Calculated properties

compound, space group, system, method, remark, result, experiment
BaSrGa2As2, "Pm, No. 6", -, MACE-MPA-0 (machine-learned potential), -, lowest optical-branch frequency at the BZ center (negative for an imaginary mode) 59.08 1/cm, -
Cd2GeSiO6, "R3, No. 146", uniaxially strained by +1.6% along [0001], PET-OMat-S (machine-learned potential), -, strain energy 1.624 meV/atom; tension-positive uniaxial stress 2.899 GPa, -
ordered PbS0.5Se0.5, -, "freestanding sheet, +2% in-plane uniaxial strain perpendicular to the shortest lattice vector, other dimensions fixed", DFT (r2SCAN), -, strain energy 1.691 meV/atom; 2D uniaxial stress σ (positive in tension) 0.553 N/m, -
SiGe3, P3m1, +0.75% biaxial strain in the (0001) plane, DFT (r2SCAN), -, mean atomic volume 22.3 Å3/atom, -
Y2O3, P42/nnm, -, DFT (PBE), doubtful: it includes the strain energy of another functional's geometry, energy per atom referenced to the P42/mcm structure 142.1 meV/atom, -
NaCl-type terbium nitride, -, -, DFT (PBE), doubtful, DOS near E_F (about ±0.2 eV) 1.038 states/eV per atom; DOS spin polarization near E_F -93.36 %, -
orthorhombic tridymite (silica), "C222_1, No. 20", +1% (001) biaxial strain, hybrid DFT (HSE06), -, calculated min. direct gap 7.264 eV, "unstrained SiO2 (P42/mnm): optical gap 8.75 eV (single crystal, 290 K, optical absorption threshold)"
ordered Cd0.25Zn0.75O, "Cm, No. 8", -, DFT (PBEsol), -, mean atomic volume 12.9 Å3/atom, -
minrecordite CaZnC2O6, -, -, B3LYP, -, calculated band gap E_g 6.38 eV, -
Y2GaInN4, Cm, -, DFT (PBE), -, m_e* 0.14 m_0, -
NaAuO2 (sodium aurate), "P-3m1, No. 164", -, DFT (PBE), -, DOS near E_F (about ±0.2 eV) 0.651 states/eV per atom; mean carrier speed at the Fermi energy 2.041 10⁵ m/s, -
AgCuAl2, "P2/m, No. 10", -1.2% (001) biaxial strain, EAM (force field), doubtful: it relaxed to a cell whose proportions differ from the given one's by over 8%, strain energy 3.016 meV/atom; average in-plane stress (tensile positive) -2.634 GPa, -
Pd2Ni2SiGe3, Pm, "+3% uniaxial strain along [100], other dimensions held", MACE-MPA-0 (machine-learned potential), -, strain energy 7.296 meV/atom; tension-positive uniaxial stress 5.104 GPa, -
ordered Zr0.8Ti0.2N, "R-3m, No. 166", -, DFT (LDA), doubtful: it includes the strain energy of another functional's geometry, ΔH_f -2.15 eV atom⁻¹, -
Y3Ni13B2, "P6/mmm, No. 191", +1% (0001) biaxial strain, DFT (PBEsol), -, magnetic moment 0.06 μB per atom, "unstrained Y3Ni13B2 (phase not stated): saturation moment per atom 0.0139 μB (5 K, in 5 T, weak ferromagnetism)"
Ag2Cu3NiSn2, "Pm, No. 6", -3.6% (001) biaxial strain, PET-OMat-S (machine-learned potential), -, strain energy 8.011 meV/atom; average in-plane stress (tensile positive) -2.015 GPa, -
CuMn2AsSe4, Cm, -, DFT (PBEsol), -, mean atomic volume 22.5 Å3/atom, -
In3Al3N4P2, "P3m1, No. 156", under 3 GPa, DFT (LDA), -, calculated band gap E_g 0.00 eV, -
Cd4SSe2Te, "Pm, No. 6", "biaxially strained by +2% in the (001) plane, cell otherwise fixed", HSE06@PBE, -, calculated band gap E_g 0.95 eV, -
MgIr2O4, "Fd-3m, No. 227", -, MACE-MPA-0 (machine-learned potential), without LO-TO splitting, ω_max(Γ) 508 1/cm, -
Bi2Sb2Te3Se3, -, freestanding sheet, HSE06@PBE, -, calculated band gap E_g 0.82 eV, -
ordered AlSb0.25P0.75, "P-43m, No. 215", "ε = +2% along [001], all other strain components zero", GW (G₀W₀@PBE), -, calculated band gap E_g 1.16 eV, -
MgBi, "P-6m2, No. 187", -2% (0001) biaxial strain, DFT (PBEsol), doubtful, strain energy 3.417 meV/atom, -
double perovskite Ba2ZnMoO6, -, under 16 GPa, DFT (PBE), doubtful, lowest optical-branch frequency at the BZ center (negative for an imaginary mode) 133.7 1/cm, -